We ran MACE-MPA-0 (machine-learned potential) on Li2MnSiO4 (space group Fmm2) (+1% biaxial strain in the (100) plane) and found that its energy relative to the unstrained cell is 0.895 meV/atom and its mean in-plane stress, positive in tension is 1.323 GPa. When lanthanum tantalate (space group P2/c) (-1% uniaxial strain along [001]) is calculated with PET-OMat-S (machine-learned potential), the volume is 14.0 Å³ per atom. When unstrained LaTaO4 (Cmc21) is measured, the volume is 13.63 Å³/atom (diffraction). We ran PBE on LiAgF2 (space group R-3m) (-3% uniaxial strain along [1-100], other dimensions held) (remark: doubtful) and found that its hole mass (harmonic mean over directions) is 1.100 m_e. When Mo3C (space group Cmcm) (at 6 GPa) is calculated with PBE, the lattice constant a is 2.970 Å, the lattice constant b is 9.236 Å, the lattice constant c is 7.386 Å, the density is 9.830 g/cm³, the mean distance to the nearest neighbour is 2.212 Å and the mean distance from the Mo site to its 2 nearest neighbours is 2.218 Å. When 2H-tin disulfide (space group P-3m1) (+2% biaxial strain in the (0001) plane) is calculated with PBEsol+D3(BJ), the volume is 21.4 Å³ per atom. We ran PBEsol on CaAl2ZrO6 (space group Imm2) and found that its energy of formation is -3.22 eV per atom. When ZnSn5O6 (space group Cm) is calculated with PBE, the hole mass (harmonic mean over directions) is 0.929 m_e. We ran PET-OMat-S (machine-learned potential) on CsCd4P3 (space group R-3m) and found that its volume is 27.0 Å³ per atom.